DFT results

Crystal	Space group	System	Method	Remark	Result	measured
CdCuZnTe3	Imm2	-0.5% uniaxial strain along [010]	PBEsol	-	distance from Cd to its farthest first-shell neighbor 2.790 angstrom; mean ε_trans 0.182 %	-
GaAlP2	P-4m2	-	PET-OMat-S+D3(BJ) (machine-learned potential)	-	V/N 20.2 Å³ per atom	-
HfGeSi4N8	I-4	uniaxially strained by +0.5% along [001]	GLLB-SC	-	theoretical direct band gap 4.198 eV	-
SrAl2ZrO6	P4/mmm	-	PBEsol	-	enthalpy of formation -3.00 eV per atom	-
SrCaAsI	Pmm2	-	optB88-vdW	-	direction-averaged hole mass m_h (harmonic mean) 0.860 m0	-
MgHfO3	C2/m	-	PBE	-	density 6.370 g cm⁻³; mean distance to the closest neighbouring atom 1.966 angstrom; unit-cell edge length a 13.01 angstrom; lattice parameter b 3.367 angstrom; c lattice constant 6.136 angstrom; angle between the a and c axes of the conventional cell 103.3 °	-
Ag6GaBi	Pmm2	-2.25% biaxial strain parallel to (001)	PBE	doubtful	energy relative to the unstrained structure 5.750 meV atom⁻¹	-
CaSc2Ge2	P4mm	-	PET-OMAD-S (machine-learned potential)	-	enthalpy of formation -0.44 eV per atom	-
Zr3Si3N8	Pm	-	PET-OMat-S (machine-learned potential)	-	enthalpy of formation -1.16 eV per atom	-
Fe5Pt2Ni3	P2/m	-	PBEsol	-	smallest first-neighbour distance of iron 2.451 angstrom; distance from Fe to its farthest first-shell neighbor 2.688 angstrom	-
Ga2PAs	P-4m2	-	PBEsol	doubtful	mean clamped-ion dielectric constant 12.08; zero-frequency electronic refractive index (directional average) 3.475	-
TiVC2	P4/mmm	-	PBE	-	density of states within about 0.4 eV of the Fermi energy 0.430 states/eV per atom; E − E(R-3m ordering) 22.95 meV atom⁻¹	-
SnPbSeTe	Pmn2_1	at 3 GPa	TASK	-	direction-averaged hole mass m_h (harmonic mean) 0.226 m0	-
Ta2Nb2CN3	P-6m2	-	PW91	doubtful	density of states within about 0.2 eV of the Fermi energy 0.388 states/eV per atom	-
KNbSe2	P6_3/mmc	-3% biaxial strain parallel to (0001), zero out-of-plane strain	PET-OMAD-S (machine-learned potential)	-	frequency of the lowest Γ-point optical mode (negative values denote imaginary frequencies) 42.95 cm-1	-
ZnTe	P6_422	-	PBEsol	-	bulk elastic modulus 57 GPa	ZnTe (zincblende, F-43m): bulk modulus = 51 GPa
CdO	F-43m	-	PBE	-	V/N 17.0 Å³ per atom	CdO (Fm-3m): volume = 12.95 Å³/atom (diffraction)
PdSe	P4_2/mmc	-	r²SCAN	-	elastic tensor component C13 89.70 GPa; elastic tensor component C33 194.5 GPa; elastic tensor component C44 7.69 GPa; Voigt-Reuss-Hill Poisson ratio ν_VRH 0.427; longitudinal acoustic velocity (polycrystalline average) 3.915 km/s; S-wave velocity of the polycrystalline material 1.398 km/s	-
GeC	P63/mmc	-	HSE06@PBE	-	theoretical VBM–CBM gap 0.96 eV	-
hexagonal InN	-	-	PBEsol	-	V/N 15.5 Å³ per atom	volume = 15.39 Å³/atom (diffraction)
RuNiGe4	R-3m	-	SevenNet-l3i5 (machine-learned potential)	without LO-TO splitting	ω_max(Γ) 237 cm-1	-
tetragonal rutile SnO2	-	-	HSE06	-	theoretical direct band gap 2.266 eV	band gap = 3.5 eV (n-type electrode)
8H-ZnS	P63mc	+2% biaxial strain in the (0001) plane	PBEsol+D3(BJ)	-	direction-averaged hole mass m_h (harmonic mean) 0.375 m0	unstrained ZnS (phase not stated): hole mass = 0.58 m_e
PdPt3Ge2Si2	Pm	-2.4% biaxial strain parallel to (001)	PBE	-	unit-cell edge length a 5.659 angstrom; lattice parameter b 3.541 angstrom; c lattice constant 6.279 angstrom; density 11.79 g cm⁻³; mean distance to the closest neighbouring atom 2.465 angstrom; smallest first-neighbour distance of silicon 2.420 angstrom	-